First-principles data

crystal & space group & system & theory & remark & result & measured \\
\hline
Pt₃Se₁₀Zr₂ & P-3m1, No. 164 & - & PBE & doubtful: it includes the strain energy of another functional's geometry & E_form -0.75 eV/atom & - \\
HfZr2NbO8 & P-4m2 & -1.5% biaxial strain in the (110) plane & PET-OMat-S (machine-learned potential) & - & volume 11.1 Å3/atom & - \\
Pb4Se3S & Pm-3m & - & r²SCAN & - & compression modulus 53 GPa & - \\
BGa₂P₃ & P3m1, No. 156 & - & LDA+SOC & - & computed band gap E_g 0.71 eV & - \\
Ga₈S₃Se₂Te₃ & P4mm, No. 99 & - & PBE & - & near-Fermi-level density of states (DOS, window half-width ≈ 0.4 eV) 0.356 states/eV per atom & - \\
AsB₂Sb & P3m1, No. 156 & - & GW (G0W0@PBE) & - & computed E_g^dir 1.761 eV & - \\
CrMoN₂ & R-3m, No. 166 & - & PBE & not the ground state & net spin moment 0.70 μB per atom & - \\
C₃Si₅ & C2/c, No. 15 & - & PBE & - & ρ_calc 2.828 g cm⁻³; mean nearest-neighbour (NN) spacing 1.835 Å; lattice parameter a 6.731 Å; unit-cell parameter b 9.322 Å; c 7.412 Å; conventional-cell β 117.0 deg & - \\
GeMgO₄Sn₂ & - & 2D sheet, +0.8% uniaxial strain along a shortest lattice vector & HSE06@PBE & doubtful & valence band maximum below the vacuum level 5.28 eV & - \\
CsCl-type AuMg & - & - & r²SCAN & - & C44 56.68 GPa; melting point 1301 K; Poisson's ratio (Voigt–Reuss–Hill average) 0.339; longitudinal sound velocity v_l (polycrystalline) 3.618 km s⁻¹; transverse sound velocity v_t of the polycrystalline aggregate 1.788 km s⁻¹; θ_D from elastic constants 230.4 K & melting point 1423 K \\
ordered Zr₀.₂₅Hf₀.₇₅Si & Pmmm, No. 47 & - & PBEsol & - & volume 17.1 Å3/atom & - \\
Fe₄Ni & Fmmm, No. 69 & -2% biaxial strain in the (001) plane & PBEsol & - & near-Fermi-level density of states (DOS, window half-width ≈ 0.2 eV) 1.059 states/eV per atom; spin polarization P close to the Fermi level 8.77 %; largest on-site spin moment 2.250 μB; strain-induced change in total energy 10.92 meV/atom; average in-plane stress (σ_xx + σ_yy)/2 (tensile > 0) -8.392 GPa & - \\
GaO₃Sc & R32, No. 155 & +1% biaxial strain in the (0001) plane & PBE & - & computed band gap E_g 3.48 eV & - \\
NbSn₂ & Fddd, No. 70 & -0.5% uniaxial strain along [010] & PBE & - & near-Fermi-level density of states (DOS, window half-width ≈ 0.4 eV) 0.504 states/eV per atom & - \\
CdAuAlSe4 & R3m & - & PBE & - & volume 26.4 Å3/atom & - \\
K₂NbO₆Ta & P4/mmm, No. 123 & - & AM05 & - & volume 12.7 Å3/atom & - \\